First-principles data

According to r2SCAN, Fe$_5$CoPd$_3$Pt in #25 has a D(E) averaged from about 0.2 eV below to about 0.2 eV above E$_F$ of 0.699 states/eV per atom, a near-E$_F$ spin polarization of -65.05 % and a maximum local spin moment of 3.311 μ_B.
At the PET-OMAD-S (machine-learned potential) level, Ga4SSe5 in C2/m shows a polycrystalline shear modulus in the Voigt-Reuss-Hill approximation of 18.62 GPa, a VRH Young's modulus of 48.31 GPa, an isotropic Poisson ratio (VRH) of 0.297, a speed of sound (longitudinal, polycrystalline) of 3.404 km s⁻¹, a transverse sound velocity v$_t$ of the polycrystalline aggregate of 1.829 km s⁻¹ and a Debye characteristic temperature from elastic data of 220.2 K.
At the HSE06 level, CeRuSbO in #129 shows a calculated band gap of 0.00 eV.
According to r2SCAN, 4H-ZnS in P63mc (-0.5% biaxial strain in the (11-20) plane) has a mean atomic volume of 19.4 Å³/atom. Experiment gives unstrained ZnS (4-layer polytype, P63mc) a volume of 19.81 Å³/atom (diffraction).